B3PW91 run on TiAg2BaF8 (P2/m), under biaxial strain of -1.5% in the (100) plane finished: computed smallest direct gap = 3.837 eV
r2SCAN+D3(BJ) run on W2C3 (P63/mmc) finished: formation energy = 0.5 eV/atom
PBEsol run on TlKTeSe4 (Cm), under biaxial strain of +2.4% in the (001) plane (remark: doubtful) finished: static dielectric constant = 32
PET-MAD-S 1.6+D3(BJ) (machine-learned potential) run on hexagonal WSi2 (P6222), +1% biaxial strain in the (10-10) plane finished: energy relative to the unstrained cell = 3.987 meV/atom, mean in-plane stress, positive in tension = 4.820 GPa
r2SCAN+D3(BJ) run on 1T-TaSe2, -1.6% axial strain in the [11-20] direction finished: density of states within about 0.2 eV of the Fermi level = 0.490 states/eV per atom, mean Fermi velocity = 5.489 10⁵ m/s, energy relative to the unstrained cell = 2.482 meV/atom, uniaxial stress, positive in tension = -2.325 GPa
PBEsol run on MgCd5S4Se2 (Pmm2) finished: formation energy = -0.7 eV/atom
LDA run on ZrIn2F6 (P-3m1), under biaxial strain of -1.2% in the (0001) plane finished: volume = 16 Å³/atom
HSE06 run on In2RhY (Cmcm) finished: lowest optical phonon at the zone centre (negative if imaginary) = 82.55 cm⁻¹
PET-OMAD-S (machine-learned potential) run on MgYCu2 (P63/mmc) (remark: without LO-TO splitting) finished: highest zone-center phonon = 268 cm-1
r²SCAN run on NiRh2Mg3 (Cmmm) finished: volume = 14 Å³/atom
GFN1-xTB (tight binding) run on wurtzite InP, +1.5% axial strain in the [1-100] direction finished: volume = 27 Å³/atom [lab value: unstrained InP (F-43m): volume = 25.03 Å³/atom (diffraction)]
r2SCAN-L run on Ge3Si7 (R3m), +1.5% biaxial strain in the (0001) plane, other dimensions held finished: computed band gap = 0.7 eV [lab value: Si0.70Ge0.30 (alloy, amorphous): optical gap = 1.5 eV (film, hydrogenated (a-Si1-xGex:H))]
r²SCAN run on 15R-SiC (R3m) (remark: without LO-TO splitting) finished: highest zone-center phonon = 945 cm-1 [lab value: highest zone-centre phonon = 965 cm⁻¹ (15R, Raman)]
HSE06 run on AlInSc2N4 (R-3m), -1% axial strain in the [0001] direction finished: computed smallest direct gap = 3.484 eV
r²SCAN run on Nb3HfP2 (I4mm) finished: formation energy = -0.9 eV/atom
r²SCAN run on Sn2RbCsBr6 (R32) finished: formation energy = -1.4 eV/atom